Computed values

At the PET-OMat-S (machine-learned potential) level, ordered Zn₂Ga₀.₅Al₀.₅ (space group #47) shows a frequency of the lowest Γ-point optical mode (negative values denote imaginary frequencies) of 51.80 cm^-1.

At the r2SCAN level, zinc-blende beryllium sulfide (-1% biaxial strain in the (111) plane) shows a frequency of the lowest Γ-point optical mode (negative values denote imaginary frequencies) of 561.3 cm^-1, a κ_l,avg (300 K) of 164.9 W/m·K, a κ_L (⊥ c, 300 K) of 164.6 W/m·K, a κ_ph ∥ c at 300 K of 165.5 W/m·K and an isotropic average of the lattice thermal conductivity tensor at 300 K in the absence of isotopic disorder of 180.4 W/m·K.

At the r2SCAN level, AuK₂LiS₂ (space group #12) shows a frequency of the lowest Γ-point optical mode (negative values denote imaginary frequencies) of 11.49 cm^-1, an orientationally averaged electronic relative permittivity ε_r,∞ of 3.430 and a long-wavelength refractive index n_∞ averaged over polarisation directions of 1.852.

At the HSE06 level, Br₆CdSn (space group #148) shows a frequency of the lowest Γ-point optical mode (negative values denote imaginary frequencies) of 37.95 cm^-1.

At the MACE-MPA-0 (machine-learned potential) level, Nb₃Ta₄ (space group #191) (-1.2% biaxial strain in the (0001) plane) shows a frequency of the lowest Γ-point optical mode (negative values denote imaginary frequencies) of 63.30 cm^-1.

According to PET-OMAD-S (machine-learned potential), Cl₆SnZr (space group #148) has a frequency of the lowest Γ-point optical mode (negative values denote imaginary frequencies) of 51.36 cm^-1.

At the PBEsol level, InPd (space group #221) (-1.6% uniaxial strain along [110]) shows a frequency of the lowest Γ-point optical mode (negative values denote imaginary frequencies) of 138.1 cm^-1.

According to PBEsol, rhombohedral LAO (space group #167) (+2.4% uniaxial strain along [1-100]) has a frequency of the lowest Γ-point optical mode (negative values denote imaginary frequencies) of 40.68 cm^-1, a κ_l,avg (300 K) of 8.111 W/m·K, a κ_L (⊥ c, 300 K) of 7.644 W/m·K, a κ_ph ∥ c at 300 K of 9.045 W/m·K and an isotropic average of the lattice thermal conductivity tensor at 300 K in the absence of isotopic disorder of 8.116 W/m·K. In the lab, unstrained LaAlO3 (R-3c) shows a thermal conductivity of 9 W/(m K) (295 K) and a thermal conductivity of 11.5 W/(m K) (295 K, dc heated bar).

According to PBEsol, Ga3AlNAs3 (space group Pm) (+1% biaxial strain in the (001) plane) has a frequency of the lowest Γ-point optical mode (negative values denote imaginary frequencies) of 47.19 cm^-1.

According to PBEsol, HgCdC4N4S4 (space group I-4) (on the lattice of HgZnC4N4S4) has a frequency of the lowest Γ-point optical mode (negative values denote imaginary frequencies) of 30.31 cm^-1, an orientationally averaged electronic relative permittivity ε_r,∞ of 3.477, a long-wavelength refractive index n_∞ averaged over polarisation directions of 1.865 and a n_e − n_o of -0.150. In experiments on unstrained HgCdC4N4S4 (I-4), the refractive index is 1.9543 (single crystal, at 706.5 nm, in the basal plane, 293 K).

At the PBEsol level, CdGaSn₂ (space group #123) shows a frequency of the lowest Γ-point optical mode (negative values denote imaginary frequencies) of 37.16 cm^-1.

According to PBEsol, SrAlGaPo4 (space group I222) has a frequency of the lowest Γ-point optical mode (negative values denote imaginary frequencies) of 24.65 cm^-1.

At the PET-MAD-S 1.6 (machine-learned potential) level, SrMg2PAs (space group P3m1) shows a frequency of the lowest Γ-point optical mode (negative values denote imaginary frequencies) of 115.7 cm^-1.

According to PBEsol, AlCTa₂ MAX phase (space group #194) (-2% biaxial strain in the (11-20) plane) has a frequency of the lowest Γ-point optical mode (negative values denote imaginary frequencies) of 68.39 cm^-1.

At the PET-OMAD-S (machine-learned potential) level, LaHgSi (space group I41md) shows a frequency of the lowest Γ-point optical mode (negative values denote imaginary frequencies) of -47.99 cm^-1.

According to PBEsol, Cu₂HfSTe₂ (space group #12) has a frequency of the lowest Γ-point optical mode (negative values denote imaginary frequencies) of 36.55 cm^-1, a κ_l,avg (300 K) of 3.185 W/m·K and an isotropic average of the lattice thermal conductivity tensor at 300 K in the absence of isotopic disorder of 3.206 W/m·K.

According to PBEsol, Co₃NiRh₂Ti₂ (space group #69) (+2.4% uniaxial strain along [001]) has a frequency of the lowest Γ-point optical mode (negative values denote imaginary frequencies) of 102.0 cm^-1.

According to HSE06, ordered Rb₂S₀.₅Se₀.₅ (space group #123) (-1% biaxial strain in the (001) plane) has a frequency of the lowest Γ-point optical mode (negative values denote imaginary frequencies) of 47.03 cm^-1.

According to MACE-MPA-0 (machine-learned potential), Al₂Mo₃V₆Zn (space group #71) has a frequency of the lowest Γ-point optical mode (negative values denote imaginary frequencies) of 92.18 cm^-1.

At the PBEsol level, LaPPd₅ (space group #123) shows a frequency of the lowest Γ-point optical mode (negative values denote imaginary frequencies) of 76.57 cm^-1, a phonon-limited basal-plane resistivity at 300 K of 34.33 μΩ cm, a ρ_c (phonon-limited, 300 K) of 30.43 μΩ cm, an electron-phonon coupling parameter of 0.343 and a conduction-electron mean free path at 300 K of 8.021 nm.

At the HSE06 level, InMgNiPd (space group #216) shows a frequency of the lowest Γ-point optical mode (negative values denote imaginary frequencies) of 113.3 cm^-1.

At the Hartree-Fock level, F₃Li₃O₃W (space group #146) shows a frequency of the lowest Γ-point optical mode (negative values denote imaginary frequencies) of 145.2 cm^-1.

According to AM05, HgTi (space group #129) has a frequency of the lowest Γ-point optical mode (negative values denote imaginary frequencies) of 40.73 cm^-1.

According to r2SCAN, ordered MgSe₀.₇₅Te₀.₂₅ (space group #8) has a frequency of the lowest Γ-point optical mode (negative values denote imaginary frequencies) of 50.78 cm^-1, an orientationally averaged electronic relative permittivity ε_r,∞ of 4.460 and a long-wavelength refractive index n_∞ averaged over polarisation directions of 2.112.